Calculations on GaZn2AgS4 [Ama2, orthorhombic] with r2SCAN-L yield a hole mass (harmonic mean over directions) of 0.513 m_e. Calculations on TlMnNb6 [Pm-3, cubic] with PET-OMat-S (machine-learned potential) yield a lowest optical phonon at the zone centre (negative if imaginary) of 56.17 cm⁻¹. Calculations on SnAlRu3Y [P6_3/mmc, hexagonal] (+3.6% biaxial strain in the (0001) plane) with r2SCAN yield a lattice constant a of 5.783 Å, a lattice constant c of 7.871 Å, a density of 7.834 g/cm³, a mean distance to the nearest neighbour of 2.707 Å, a shortest distance from Y to its first shell of neighbours of 3.339 Å and a longest distance from Y to its first shell of neighbours of 3.498 Å. Calculations on CuAu [Pm-3m, cubic] with PBEsol yield a volume of 14 Å³/atom. As measured, CuAu (P4/mmm) has a volume of 14.39 Å³/atom (diffraction). With r2SCAN, we obtain for ordered Ba0.5Ca0.5Te [P4/mmm, tetragonal] (on the lattice of BaSrTe2) a bulk modulus of 26 GPa. Calculations on Al7PAs6 [R3m, rhombohedral] with r2SCAN+rVV10 yield a hole mass (harmonic mean over directions) of 0.292 m_e. Calculations on TiZnGeO5 [C2/c, monoclinic] with PBEsol (remark: doubtful) yield a hole mass (harmonic mean over directions) of 2.320 m_e. With r2SCAN, we obtain for NbNaTe2 [P-6m2, hexagonal] (remark: doubtful) a hole mass (harmonic mean over directions) of 0.884 m_e. With PBE0-1/3, we obtain for CuGeF6 [P-1, triclinic] a magnetic moment of 0.1 μB/atom. With r2SCAN, we obtain for Sn4LaCa [F-43m, cubic] a volume of 29 Å³/atom. Calculations on C7H5N [Pc] with G0W0+BSE yield a binding energy of the lowest direct exciton of 2.317 eV, an energy of the lowest bright exciton of 4.777 eV and a refractive index at 589 nm with excitons of 1.763. Calculations on double perovskite IrZnLa2O6 (at 5 GPa) with PBEsol yield a magnetic moment of 0.1 μB/atom. With r2SCAN, we obtain for In3Ni8Ag [R3m, rhombohedral] (+1% biaxial strain in the (10-10) plane) a calculated band gap of 0.0 eV. With PBEsol+DMFT, we obtain for anti-CdI2-type Ti2O [P-3m1] (-1% uniaxial strain along [1-100]) a largest lasting moment of a d shell in the paramagnet of 0.029 μB, a largest instantaneous moment of a d shell of 1.575 μB and a mass enhancement of the quasiparticles of 1.221. With PBEsol, we obtain for TiNb2MoO6 [R3] a density of states within about 0.2 eV of the Fermi level of 0.411 states/eV per atom, a spin polarisation near the Fermi level of 8.24 % and a largest spin moment on one atom of 0.699 μB. With evGW0@r2SCAN, we obtain for SrCF [C2/m, monoclinic] a calculated smallest direct gap of 6.851 eV. Calculations on MgLaCa [I4mm, tetragonal] with PBEsol yield an elastic Debye temperature of 206.9 K. With r2SCAN+SOC, we obtain for Pd2W3 [I4/mmm, tetragonal] a density of states within about 0.2 eV of the Fermi level of 0.709 states/eV per atom. With vdW-DF-cx, we obtain for IrRb4O4 [C2/m, monoclinic] (remark: doubtful: it includes the strain energy of another functional's geometry) a formation energy of -1.4 eV/atom. With MACE-MPA-0 (machine-learned potential), we obtain for In4BP4Sb [Imm2, orthorhombic] a formation energy of 0.0 eV/atom. With PET-OMat-S (machine-learned potential), we obtain for CoMn [Pm-3m, cubic] a volume of 12 Å³/atom. With PBEsol, we obtain for CsICl6 [R-3, rhombohedral] (remark: doubtful) an electron effective mass of 1.17 m_e. Calculations on Hf3Ta5 [P4/mmm, tetragonal] with PBEsol yield a density of states within about 0.2 eV of the Fermi level of 1.453 states/eV per atom. Calculations on WTl3O3F3 [R3, rhombohedral] (at 8 GPa) with TASK yield a calculated band gap of 3.8 eV. Calculations on Zn3Ni2Zr [P6/mmm, hexagonal] with PET-OMat-S (machine-learned potential) (remark: without LO-TO splitting) yield a highest zone-center phonon of 332 cm-1. Calculations on Ru6TiScB [P4/nmm, tetragonal] with LDA yield a calculated band gap of 0.0 eV. With PBEsol, we obtain for PtLi2Br6 [Fm-3m, cubic] (remark: doubtful) a mean electronic relative permittivity of 4.929 and a long-wavelength refractive index (mean over directions) of 2.220. With PBEsol, we obtain for CsCN [Pmmn, orthorhombic] a lowest optical phonon at the zone centre (negative if imaginary) of 11.81 cm⁻¹, a mean electronic relative permittivity of 2.193 and a long-wavelength refractive index (mean over directions) of 1.481. With r2SCAN, we obtain for MgCd3Ta2Pd18 [I4mm] a volume of 16 Å³/atom. Calculations on Al7Sb5As2 [R3m] with WC yield a calculated band gap of 0.5 eV. Calculations on HfNb3O8 [Pmmm, orthorhombic] (on the lattice of Nb3VO8) with PBEsol yield a density of states within about 0.4 eV of the Fermi level of 0.422 states/eV per atom. Calculations on In2Cu5 [Cccm, orthorhombic] with PBEsol yield a bulk modulus of 122 GPa.